With PBEsol, we obtain for Hf<sub>2</sub>ZrNbO<sub>8</sub> (space group #38) ([100] axis strained by +1.5%, remaining dimensions unchanged) (remark: doubtful) a near-Fermi-level density of states (DOS, window half-width ≈ 0.4 eV) of 0.302 states/eV per atom.
With PBEsol, we obtain for InGe (space group #216) a near-Fermi-level density of states (DOS, window half-width ≈ 0.2 eV) of 0.663 states/eV per atom, a mean Fermi speed of 6.994 10⁵ m/s, an elastic stiffness constant C<sub>11</sub> of 42.35 GPa, an elastic stiffness constant C<sub>12</sub> of 46.13 GPa and an elastic stiffness constant C<sub>44</sub> of -0.94 GPa.
Calculations on CdMg<sub>4</sub>SSe<sub>4</sub> (space group #44) with PBEsol (remark: without LO-TO splitting) yield a highest phonon wavenumber at q = 0 (without LO–TO splitting) of 341 cm⁻¹.
With PET-OMat-S (machine-learned potential), we obtain for FeNi5 (space group P-3m1) a volume per atom of 11 Å³ per atom.
Calculations on In2PAs (space group P-4m2) with HSE06 yield a theoretical smallest valence-to-conduction band gap at the same k-point of 0.648 eV.
With WC, we obtain for α-MnS (space group Fm-3m) (remark: not the ground state) a near-Fermi-level density of states (DOS, window half-width ≈ 0.2 eV) of 0.561 states/eV per atom, a mean Fermi speed of 5.693 10⁵ m/s, a spin polarisation in the vicinity of the Fermi level of -17.13 %, a G<sub>Hill</sub> of 41.89 GPa, an isotropic Young's modulus in the Voigt–Reuss–Hill (VRH) scheme of 103.9 GPa and an elastic stiffness constant C<sub>11</sub> of 161.3 GPa. When it is measured, the C11 is 143 GPa (NaCl structure).
Calculations on Mg<sub>5</sub>ZnS<sub>6</sub> (space group #12) (-1% strain applied along the [100] axis) with WC yield a volume per atom of 17 Å³ per atom.
Calculations on Sn<sub>5</sub>Ge<sub>3</sub> (space group #8) (Cm ordering, 38% unlike pairs) with MACE-MPA-0 (machine-learned potential) yield an E<sub>form</sub> of 0.1 eV per atom.
Calculations on Ta<sub>2</sub>NbCN<sub>2</sub> (space group #6) (+1.5% isotropic strain within the (100) plane) with PBE yield a near-Fermi-level density of states (DOS, window half-width ≈ 0.2 eV) of 0.237 states/eV per atom, an energy relative to the unstrained structure of 9.242 meV per atom and a mean in-plane stress σ<sub>∥</sub> (positive = tensile) of 8.168 GPa.
Calculations on YNbO4 (space group P-4m2) with PBEsol (remark: doubtful: it includes the strain energy of another functional's geometry) yield an E<sub>form</sub> of -3.0 eV per atom.
With PBE, we obtain for TiPt<sub>2</sub>NiSi<sub>4</sub> (space group #6) a near-Fermi-level density of states (DOS, window half-width ≈ 0.2 eV) of 0.566 states/eV per atom.
Calculations on CoPt2NiSi4 (space group Pm) (+6.75% shear strain between [001] and [010]) with PBEsol yield a mean nearest-neighbor separation of 2.297 angstrom, a minimum first-shell coordination distance d<sub>min</sub> of Pt of 2.370 angstrom and a longest Pt–neighbour distance in the first coordination sphere of 2.911 angstrom.
Calculations on Sn<sub>3</sub>Ge<sub>2</sub>Si (space group #156) with MACE-MPA-0 (machine-learned potential) yield a G<sub>Hill</sub> of 22.11 GPa, an isotropic Young's modulus in the Voigt–Reuss–Hill (VRH) scheme of 58.90 GPa, an elastic stiffness constant C<sub>11</sub> of 92.40 GPa, an elastic stiffness constant C<sub>12</sub> of 44.44 GPa, an elastic stiffness constant C<sub>13</sub> of 39.56 GPa and an elastic stiffness constant C<sub>33</sub> of 94.77 GPa.
Calculations on zincblende GaP (+0.8% isotropic strain within the (001) plane) with PBE yield a calculated density of 3.975 g/cm^3, a mean nearest-neighbor separation of 2.391 angstrom, a minimum first-shell coordination distance d<sub>min</sub> of P of 2.391 angstrom, a longest P–neighbour distance in the first coordination sphere of 2.391 angstrom and an out-of-plane strain ε<sub>⊥</sub> for the (001) orientation of -0.677 %. Measurements on unstrained GaP (zincblende, F-43m) find a density of 4138 kg/m³ (298 K).
Calculations on AlIn3N4 (space group Cm) with HSE06@PBE yield a theoretical E<sub>g</sub> of 1.3 eV.
Calculations on Gd2IrSi3 (space group P6/mmm) with PBE+U yield a magnetization M of 1.8 μB per atom.
With HSE06, we obtain for ZrTiS<sub>4</sub> (space group #164) (strained +1.8% in shear between [0001] and [1-100]) (remark: doubtful: the step to a band edge, which was taken from another method's bands, may not hold here) a theoretical smallest valence-to-conduction band gap at the same k-point of 1.047 eV.
Calculations on Al<sub>3</sub>PAsSb (space group #156) (under 4 GPa) with PET-MAD-S 1.6 (machine-learned potential) yield a volume per atom of 23 Å³ per atom.
With r2SCAN, we obtain for Tl<sub>2</sub>SnCl<sub>6</sub> (space group #225) a unit-cell edge length a of 10.02 angstrom, a calculated density of 4.886 g/cm^3, a mean nearest-neighbor separation of 2.688 angstrom, a minimum first-shell coordination distance d<sub>min</sub> of Cl of 2.444 angstrom and a longest Cl–neighbour distance in the first coordination sphere of 2.444 angstrom. Experimentally, it has a = 9.99 Å (K2PtCl6 type (J1_1)).
Calculations on CuCoAl<sub>2</sub> (space group #123) with PBEsol yield an E<sub>form</sub> of -0.4 eV per atom.
With PBEsol, we obtain for Sn3SiGe4 (space group P-43m) a near-Fermi-level density of states (DOS, window half-width ≈ 0.2 eV) of 0.043 states/eV per atom.
With PBE, we obtain for TiCrC<sub>2</sub> (space group #123) (remark: doubtful; without LO-TO splitting) a highest phonon wavenumber at q = 0 (without LO–TO splitting) of 709 cm⁻¹.
Calculations on CdZn<sub>4</sub>Se<sub>5</sub> (space group #119) (-1% isotropic strain within the (100) plane) with Stillinger-Weber (force field) yield a volume per atom of 23 Å³ per atom.
With PBE+D3(BJ), we obtain for TaMo<sub>3</sub>S<sub>8</sub> (space group #187) an E<sub>form</sub> of -1.0 eV per atom.
Calculations on zincblende AlP with PBE+D3(BJ) yield a volume per atom of 20 Å³ per atom.
With PBE, we obtain for Nb<sub>6</sub>AlSiC<sub>4</sub> (space group #187) an E<sub>form</sub> of -0.6 eV per atom.
With PBEsol, we obtain for YAlN<sub>2</sub> (space group #123) (with the lattice vectors of ScAlN<sub>2</sub>) (remark: without LO-TO splitting) a highest phonon wavenumber at q = 0 (without LO–TO splitting) of 779 cm⁻¹.
With LDA, we obtain for InVO<sub>2</sub>Se<sub>2</sub> (space group #187) a magnetization M of 0.1 μB per atom.
With LDA, we obtain for ZrTe<sub>2</sub> (space group #164) an elastic stiffness constant C<sub>13</sub> of 19.32 GPa, an elastic stiffness constant C<sub>33</sub> of 64.23 GPa, an elastic stiffness constant C<sub>44</sub> of 24.46 GPa and a Poisson's ratio (Voigt–Reuss–Hill average) of 0.217.
Calculations on Ba<sub>2</sub>ZrTiO<sub>6</sub> (space group #225) with revPBE (remark: doubtful: it includes the strain energy of another functional's geometry) yield an E<sub>form</sub> of -3.0 eV per atom.
Calculations on B2 RuTa (space group Pm-3m) with PBE yield a volume per atom of 16 Å³ per atom. In experiments on it, the volume is 16.19 Å³/atom (diffraction).
Calculations on YCd<sub>4</sub>PO<sub>4</sub> (space group #123) (+2.4% isotropic strain within the (001) plane) with LDA yield an energy relative to the unstrained structure of 13.01 meV per atom and a mean in-plane stress σ<sub>∥</sub> (positive = tensile) of 5.312 GPa.